Calculated properties

## zinc-blende gallium nitride [No. 216]
DFT (PBEsol) results
static permittivity: 10.5
experiment: static permittivity = 9.3 (zincblende)

## SrSnF6 [No. 166]
DFT (PBEsol) results
static permittivity: 17.9

## Ba2Se3 [No. 36]
r2SCAN+D4 results
static permittivity: 21.1

## Ta2AsPO10 [No. 115]
r2SCAN meta-GGA results
static permittivity: 13.7

## CaWO4 (calcium tungstate) [No. 88], shear strain of +2.25% between the [001] and [110] directions
r2SCAN meta-GGA results
static permittivity: 10.4
experiment: unstrained CaWO4 (I41/a): static permittivity = 10.7 (powder, microwave permittivity measurement)

## Cs2AgI [No. 160]
DFT (PBEsol) results
static permittivity: 6.4

## hexagonal yttria [No. 164], (0001) plane strained biaxially by +0.8%
DFT (PBEsol) results
static permittivity: 19.9
experiment: Y2O3 (Ia-3): static permittivity = 15 (gate dielectric)

## Ca3BSbO3 [No. 194]
DFT (PBEsol) results
static permittivity: 13.9